DFT results

Na3MoO3F3 (R3) by DFT-PBE -> calculated bandgap 3.92 eV
KNbSe2 (P-6m2) by r2SCAN+rVV10 -> enthalpy of formation -1.20 eV per atom
perovskite CaCrO3 by r2SCAN+U -> calculated bandgap 0.64 eV
Li2CdSnS4 (Pmn21) by HSEsol -> calculated direct band gap 3.05 eV, calculated band-gap energy (incl. SOC) 3.03 eV, density ρ 3.49 g cm⁻³, E_hull (compound itself excluded from the hull) -11 meV/atom; vs measured: band gap = 3.26 eV (powder, diffuse reflectance), band gap = 3.26 eV (orthorhombic)
NaFe4S4 (Cmmm) by DFT-HSE06 -> calculated bandgap 0.78 eV
ScMgPd (P-62m) by DFT-r2SCAN -> rigidity modulus 16 GPa, Young modulus 44 GPa
La6N5F3 (R-3m) by DFT-r2SCAN -> magnetic moment 0.00 Bohr magnetons per atom
RhPdGa (Pnma) by DFT-r2SCAN (remark: the crystal is unstable) -> energy required to release solid Ga 1.39 eV per atom
Ni2Mn3O8 (P4332) by r2SCAN+U (remark: the magnetic order is undecided) -> magnetic moment 0.69 Bohr magnetons per atom
ErPdSb (F-43m) by DFT-PBE -> enthalpy of formation -1.11 eV per atom
KSi3O2N3 (R3) by DFT-HSE06 -> calculated bandgap 5.88 eV
K4Hf5O12 (P-3m1) by an optimally tuned hybrid (PBE-based, with a spin-orbit correction) -> calculated difference between the minimum direct gap and the fundamental gap with the optimally tuned hybrid functional 0.00 eV
LiCaBi (P63mc) by r2SCAN+rVV10 -> calculated bandgap 0.52 eV
Au4Al (I4/m) by DFT-r2SCAN -> enthalpy of formation -0.19 eV per atom
Ba4AgCu2FeO8 (P42/mmc) by r2SCAN+U -> mean atomic volume 15.8 Å³ per atom
trirutile-type LiFe2F6 by DFT-r2SCAN -> density ρ 3.92 g cm⁻³, cohesive energy per atom 4.51 eV per atom
orthorhombic gadolinium orthoferrite by DFT-PBE -> largest site-resolved magnetic moment 6.79 μ_B, saturation magnetisation μ_0M_s 0.00 T, E(lowest non-FM order) − E(FM) -92 meV per magnetic atom; vs measured: saturation magnetisation = 0.0094 T (orthorhombically distorted perovskite)
CsMgH3 (R-3m) by G0W0 from HSE06 -> lowest direct HSE06+G0W0 bandgap 5.91 eV, E_g^dir − E_g (HSE06+G0W0) 0.58 eV
FeOF (iron oxyfluoride) (Cm) by DFT-HSE06 -> largest site-resolved magnetic moment 3.91 μ_B, saturation magnetisation μ_0M_s 0.00 T, E(lowest non-FM order) − E(FM) -224 meV per magnetic atom; vs measured: FeOF (P42/mnm): ordered moment = 4.8 μB (for Fe, 4.2 K)
Ag2In2Te3S (C2) by DFT-HSE06 -> enthalpy of formation -0.44 eV per atom
(N2S3)(AsF6)2 (P1) by r2SCAN+D3 -> density ρ 3.12 g cm⁻³
SnTe2S6 (R-3) by r2SCAN+rVV10 -> enthalpy of formation -0.13 eV per atom
CaLuCuS3 (Cmcm) by HSEsol -> calculated bandgap 2.13 eV
CdMn3FeTaO8 (R3m) by DFT-r2SCAN -> enthalpy of formation -2.06 eV per atom
Ho2Au5 (C2/m) by DFT-PBE -> bulk elastic modulus 101 GPa
Li2BeGeO4 (Pc) by r2SCANh -> enthalpy of formation -2.39 eV per atom
Sr2CrWO6 (C2/m) by r2SCAN+U -> mean atomic volume 12.1 Å³ per atom
paraelectric antimony sulfoiodide (Pnma) by HSEsol -> calculated bandgap 2.21 eV; vs measured: band gap = 1.9 eV (powder, room-temperature diffuse reflectance)
As2Te3 (arsenic telluride) (R3c) by rev-vdW-DF2 -> enthalpy of formation 0.09 eV per atom; vs measured: As2Te3 (C2/m): formation enthalpy = -9 kcal/mol (298 K)
CuMgScS3 (R3m) by DFT-HSE06 -> calculated direct band gap 1.78 eV, density ρ 3.45 g cm⁻³
TiO2 (titanium dioxide) (Imma) by DFT-HSE06 -> mean atomic volume 18.4 Å³ per atom; vs measured: TiO2 (P42/mnm): volume = 10.41 Å³/atom (diffraction)
Re3N (P-6m2) by DFT-r2SCAN -> rigidity modulus 221 GPa, Young modulus 564 GPa